Q: What does HSEsol give for Tl2Se (thallous selenide) (P-3m1)?
A: The computed energy gap is 0.00 eV.

Task: estimate the r2SCAN result for HfZrIr2 (Pm) (no spin).
Answer: computed energy gap 0.00 eV

Task: estimate the DD-RSH-CAM with spin-orbit coupling result for MgZn2Se3 (Cc).
Answer: computed energy gap 3.39 eV

Task: estimate the DD-r2SCANH with spin-orbit coupling result for MgCdSe2 (P-4m2).
Answer: computed energy gap 2.96 eV

Task: estimate the HSE06 result for ZnMnCr4S8 (F-43m).
Answer: computed energy gap 1.85 eV

Task: estimate the r2SCAN result for SrPd3Ga2 (P6/mmm).
Answer: computed energy gap 0.00 eV

Task: estimate the HSE06 result for Ca2BiMnO6 (P21/c).
Answer: computed energy gap 0.98 eV

Task: estimate the HSE06+D3 result for AgCuInGaTe4 (I-4).
Answer: computed energy gap 1.27 eV

When TiO2 (P42/mnm) is measured, the band gap is 3.1 eV (rutile).
Q: What does DD-r2SCANH give for rutile (titania)?
A: The computed energy gap is 3.45 eV.

Task: estimate the HSE06 result for Cd4BeSe5 (I-4).
Answer: computed energy gap 1.93 eV

Q: What does G0W0 with spin-orbit coupling give for LiCaBi (Pnma)?
A: The computed energy gap is 1.02 eV.

Task: estimate the PBEsol result for YPdGa (Pnma).
Answer: computed energy gap 0.00 eV

Task: estimate the r2SCAN result for Mg4CuIn3 (P4/mmm).
Answer: computed energy gap 0.00 eV

Task: estimate the r2SCAN result for CuIn3Sb2Te2 (P-4m2).
Answer: computed energy gap 0.08 eV

Q: What does r2SCAN give for La6HfO12 (R-3)?
A: The computed energy gap is 0.00 eV.

In experiments on Bi4GeTe7 (P-3m1), the band gap is 0.21 eV (powder, temperature dependence of resistivity in the intrinsic region).
Q: What does HSE06+D3 give for Bi4GeTe7 (P-3m1)?
A: The computed energy gap is 0.73 eV.